Calculated properties

## CaO [P63/mmc]
HSE results
cell volume per atom: 16.4 A^3/atom
experimental value: CaO (Fm-3m): volume 13.97 Å³/atom (293 K, diffraction)

## Y2Pd4Sn [R-3m]
GGA-PBEsol results
cell volume per atom: 19.4 A^3/atom

## Ba3NiRu2Ir3Sb6 [F222]
GGA-PBEsol results
cell volume per atom: 23.9 A^3/atom

## Hf4ZrAl [P-6]
GGA-PBEsol results
cell volume per atom: 20.7 A^3/atom

## ZrGeO4 [I41/amd]
r²SCAN results
cell volume per atom: 11.8 A^3/atom
experimental value: ZrGeO4 (I41/a): volume 10.41 Å³/atom (diffraction)

## PtCd3Ag [Cm]
r²SCAN results
cell volume per atom: 18.4 A^3/atom

## Ni4Cu3 [I4/mmm]
EAM (force field) results
cell volume per atom: 11.4 A^3/atom

## Sc6As2Se3S [C2]
HSE03 results
cell volume per atom: 19.8 A^3/atom